We ran GGA-PBEsol on a sheet of SnSiCS (parallel bilayer, Sn-on-S stacking) (remark: doubtful) and found that its conduction band minimum below the vacuum level is 3.63 eV. When Sn₂GeSiO₈ (space group I-4, #82) is calculated with r²SCAN, the calculated Eg is 2.26 eV. When a sheet of TaSe₂ (double layer, interlayer rotation 180°, Se at the Ta top site) is calculated with MS2, the electronic DOS in a window of about ±0.2 eV centered on the Fermi energy is 0.790 states/eV per atom. When AgGaTe2 (space group P3m1) is calculated with HSE, the calculated Eg is 0.00 eV. Experimentally, AgGaTe2 (I-42d) has a band gap of 1.15 eV. When a sheet of CdBr₂ (180°-twisted bilayer with Br directly above non-interfacial Br) is calculated with PBE+D3, the conduction band minimum below the vacuum level is 4.16 eV. When ZnCdMg₂Se₂S₂ (space group C2/m, #12) (superlattice with 2/2 periodicity) is calculated with MACE-MPA-0+D3(BJ) (machine-learned potential), the G_Hill is 40.60 GPa, the VRH-averaged elastic modulus E is 103.0 GPa, the highest Gamma-point phonon wavenumber of the calculated cell is 277.4 cm⁻¹, the Hill-averaged Poisson ratio is 0.268, the polycrystalline longitudinal sound velocity is 5.109 km/s and the vt (polycrystal) is 2.875 km/s. When Cs₂Se (space group Fm-3m, #225) is calculated with GGA-PBE, the calculated Eg is 1.79 eV. When Co₂NiTiSi₂ (space group Pmc2₁, #26) (superlattice with 1/1 periodicity) is calculated with PET-OMat-S (machine-learned potential), the volume per atom is 12.2 Å3/atom.